{"compound": "lithium oxide", "space_group": "Fm-3m", "method": "PET-OMat-S+D3(BJ) (machine-learned potential)", "V/N [A^3/atom]": 7.7, "experimental value": "volume 8.22 Å³/atom (diffraction)"}
{"compound": "cesium tetrafluoroaurate", "space_group": "Immm", "method": "DFT (r2SCAN)", "heat of formation [eV atom⁻¹]": -1.97}
{"compound": "BaPbCdO2Br2", "space_group": "Cm", "method": "DFT (PBEsol)", "lowest Γ-point phonon frequency excluding acoustic modes (imaginary reported as negative) [cm^-1]": 55.08, "mean clamped-ion dielectric constant": 4.751, "directionally averaged long-wavelength refractive index": 2.180}
{"compound": "MnGa4", "space_group": "Im-3m", "system": "+1% biaxial strain in the (001) plane", "method": "DFT (PBEsol)", "V/N [A^3/atom]": 17.0}
{"compound": "GaGeSb", "space_group": "P-3m1", "method": "hybrid DFT (HSE06)", "lowest Γ-point phonon frequency excluding acoustic modes (imaginary reported as negative) [cm^-1]": 44.85}
{"compound": "SrAgGe3", "space_group": "Fmm2", "method": "hybrid DFT (HSE06)", "N(E) within ~0.4 eV of EF [states/eV per atom]": 0.230}
{"compound": "TiSi3C4", "space_group": "Pmm2", "system": "-0.5% biaxial strain in the (001) plane", "method": "DFT (PBEsol)", "V/N [A^3/atom]": 10.9}
{"compound": "Al2PN", "space_group": "P4/mmm", "method": "HISS", "theoretical band gap Eg [eV]": 0.00}
{"compound": "MgSc2Ti", "space_group": "Cmmm", "method": "DFT (PBEsol)", "remark": "doubtful: it relaxed to a cell whose proportions differ from the given one's by over 8%", "N(E) within ~0.4 eV of EF [states/eV per atom]": 1.146, "highest Γ-point phonon frequency of the simulation cell [cm^-1]": 259.1}
{"compound": "Sc2TiInO", "space_group": "P4/mmm", "method": "DFT (r2SCAN)", "heat of formation [eV atom⁻¹]": -1.49}
{"compound": "SrMgAgSn2", "space_group": "F222", "method": "MS-PBEl", "V/N [A^3/atom]": 26.7}
{"compound": "orthorhombic lanthanum gallate", "method": "hybrid DFT (HSE06)", "theoretical smallest direct gap [eV]": 5.609, "experimental value": "band gap 4.4 eV"}